## lucabindiite (KAs₄O₆Cl)
optB86b-vdW results
cell volume per atom: 18 Å^3/atom
measured: volume = 17.68 Å³/atom (diffraction)

## rhombohedral Sr₃(BO₃)₂ (strontium orthoborate) (space group R3̄c, #167)
r²SCAN results
enthalpy of formation: -3.1 eV per atom

## orthorhombic TiNF (titanium nitride fluoride) (space group Pmmn, #59), (001) surface plane
r²SCAN+D4 results
γ_surf: 0.2 J m-2

## (001) monoclinic CuTmS₂ surface (space group P2/m, #10)
r²SCAN results
remark: 4f levels left out
ionization potential (IP): 5.3 eV

## KAcSiSe4 (space group P21)
HSE06 results
calculated direct band gap: 3.16 eV

## rhombohedral ZnPr₃PO₄ (space group R3̄m, #166)
r²SCAN results
cell volume per atom: 17 Å^3/atom

## rhombohedral Sc₂CaSe₄ (space group R3̄m, #166)
HSE06+D3 results
enthalpy of formation: -2.0 eV per atom

## cubic Zn₃CuPo₄ (space group P4̄3m, #215)
r²SCAN+rVV10 results
cell volume per atom: 30 Å^3/atom

## tetragonal Pd₂TbP₂ (space group I4/mmm, #139)
PBE results
cell volume per atom: 17 Å^3/atom

## Y2C electride (space group R-3m), (0001) surface
r²SCAN+rVV10 results
vacuum work function: 4.0 eV
measured: Y2C (R-3m): work function = 2.9 eV (polycrystal, photoelectron spectroscopy)

## (001) tetragonal GaMg₂ surface (space group I4/mmm, #139)
r²SCAN results
γ_surf: 0.8 J m-2

## tetragonal In₅CoGd (space group P4/mmm, #123)
r²SCAN results
cell volume per atom: 22 Å^3/atom